{"compound": "MoFe3Si2", "space_group": "P4/mmm", "method": "r2SCAN", "volume [Å3/atom]": 11.0}
{"compound": "Ga3NPBi", "space_group": "P1", "method": "r2SCAN", "volume [Å3/atom]": 19.8}
{"compound": "1T-TaSe2", "space_group": "P-3m1", "system": "-1.6% uniaxial strain along [11-20]", "method": "r²SCAN+D3(BJ)", "volume [Å3/atom]": 21.8, "experiment": "unstrained TaSe2 (P63/mmc): volume 21.58 Å³/atom (diffraction)"}
{"compound": "AgInSeS", "space_group": "I212121", "method": "SOGGA", "volume [Å3/atom]": 25.1}
{"compound": "ScNi4Au", "space_group": "F-43m", "system": "+3.6% axial strain in the [111] direction", "method": "PBEsol", "volume [Å3/atom]": 12.9}
{"compound": "LaIn2HgSi", "space_group": "I4mm", "method": "PBEsol", "volume [Å3/atom]": 24.0}
{"compound": "ZnIn2S2Se2", "space_group": "P1", "system": "at 6 GPa", "method": "PET-OMat-S+D3(BJ) (machine-learned potential)", "volume [Å3/atom]": 22.3}
{"compound": "Mg3BN3", "space_group": "P4/mmm", "system": "-1.2% uniaxial strain along [001]", "method": "PET-OMat-S (machine-learned potential)", "volume [Å3/atom]": 10.8, "experiment": "unstrained Mg3BN3 (P63/mmc): volume 12.46 Å³/atom (diffraction)"}